According to r2SCAN, barium indium germanide (Ba$_6$InGe$_2$) (space group Immm, No. 71) has a cell volume per atom of 43.2 Å³/atom.
At the r2SCAN level, Tl4CaCd3F12 (space group Im-3m) shows a cell volume per atom of 17.2 Å³/atom.
At the r2SCAN level, magnesium nickel silicide (Mg$_2$Ni$_4$Si$_3$) (space group Cmce, No. 64) shows a cell volume per atom of 12.8 Å³/atom.
At the r2SCAN level, strontium copper manganese selenide (SrCuMnSe$_3$) (space group Cmcm, No. 63) shows a cell volume per atom of 21.9 Å³/atom.
At the r2SCAN level, strontium yttrium fluoride (Sr$_{13}$Y$_6$F$_{43}$) (space group R3, No. 146) shows a cell volume per atom of 14.2 Å³/atom.
At the r2SCAN level, Ca$_2$PdZn$_4$Ga$_3$ intermetallic (space group P$\bar{4}$m2, No. 115) shows a cell volume per atom of 18.8 Å³/atom.
According to r2SCAN, Y$_2$Zn intermetallic (space group I4/mmm, No. 139) has a cell volume per atom of 26.3 Å³/atom.
According to r²SCAN+rVV10, PuBr$_5$Cl (space group Cm, No. 8) has a cell volume per atom of 33.8 Å³/atom.
At the r2SCAN level, Co17Ni12 (space group I-43m) shows a cell volume per atom of 10.8 Å³/atom.
At the r²SCAN+rVV10 level, aluminum niobium telluride (AlNb$_4$Te$_8$) (space group R3m, No. 160) shows a cell volume per atom of 27.1 Å³/atom.
According to r2SCAN, palladium tin germanide (Pd$_8$SnGe$_2$) (space group C2/m, No. 12) has a cell volume per atom of 15.6 Å³/atom.
According to r2SCAN, half-Heusler SnAuMg has a cell volume per atom of 22.2 Å³/atom. In experiments on it, the volume is 21.95 Å³/atom (diffraction).
According to r²SCAN+rVV10, rubidium potassium protactinium iodide (Rb$_2$KPaI$_8$) (space group P$\bar{1}$, No. 2) has a cell volume per atom of 45.9 Å³/atom.
According to r2SCAN, nickel rhodium boride (NiRh$_2$B$_2$) (space group C2/c, No. 15) has a cell volume per atom of 10.0 Å³/atom.
According to r²SCAN+rVV10, YbSiO2(OH)2 (space group P21/c) has a cell volume per atom of 10.7 Å³/atom.
According to r²SCAN+rVV10, K$_2$SiSeS$_2$ (space group C2/m, No. 12) has a cell volume per atom of 27.9 Å³/atom.
At the r2SCAN level, Zr$_2$Ni$_6$Ga intermetallic (space group P$\bar{3}$m1, No. 164) shows a cell volume per atom of 13.3 Å³/atom.
At the r2SCAN level, Rh$_2$PtZn intermetallic (space group C2/m, No. 12) shows a cell volume per atom of 14.0 Å³/atom.
According to r2SCAN, NaK$_2$BrF$_2$ (space group P4/mmm, No. 123) has a cell volume per atom of 21.2 Å³/atom.
At the r²SCAN+rVV10 level, HgSnBi$_2$ intermetallic (space group I$\bar{4}$2d, No. 122) shows a cell volume per atom of 37.8 Å³/atom.
At the r²SCAN+U level, calcium copper plutonium oxide (CaCuPu$_2$O$_8$) (space group Cmmm, No. 65) shows a cell volume per atom of 13.2 Å³/atom.
According to r²SCAN+rVV10, sodium cerium thorium telluride (Na$_2$CeThTe$_4$) (space group P2/m, No. 10) has a cell volume per atom of 32.7 Å³/atom.
According to r²SCAN+U, Ba$_2$CuAs$_2$O$_8$ (space group P$\bar{1}$, No. 2) has a cell volume per atom of 15.3 Å³/atom.
According to r²SCAN+rVV10, Ba$_2$HBr$_2$F (space group P$\bar{4}$m2, No. 115) has a cell volume per atom of 24.8 Å³/atom.
According to r2SCAN, Hf$_2$IrCu intermetallic (space group P2$_1$/m, No. 11) has a cell volume per atom of 17.5 Å³/atom.
According to r²SCAN+rVV10, Sr2I3Cl (space group C2/m) has a cell volume per atom of 39.8 Å³/atom.
According to r²SCAN+rVV10, calcium lanthanum yttrium arsenide (CaLa$_2$YAs$_4$) (space group P2/m, No. 10) has a cell volume per atom of 27.4 Å³/atom.
At the r²SCAN+rVV10 level, BaZrTe3 (space group Pnma) shows a cell volume per atom of 33.5 Å³/atom.
According to r2SCAN, Sc$_6$GaAl intermetallic (space group Pm$\bar{3}$, No. 200) has a cell volume per atom of 21.4 Å³/atom.
According to r2SCAN, potassium calcium hafnium oxide (K$_3$Ca$_2$HfO$_6$) (space group C2/m, No. 12) has a cell volume per atom of 15.4 Å³/atom.
According to r2SCAN, RbZn$_3$C$_4$O$_{12}$ (space group R32, No. 155) has a cell volume per atom of 11.0 Å³/atom.
At the r²SCAN+U+rVV10 level, C12H24Ca2CoN6O24 (space group P-1) shows a cell volume per atom of 9.4 Å³/atom.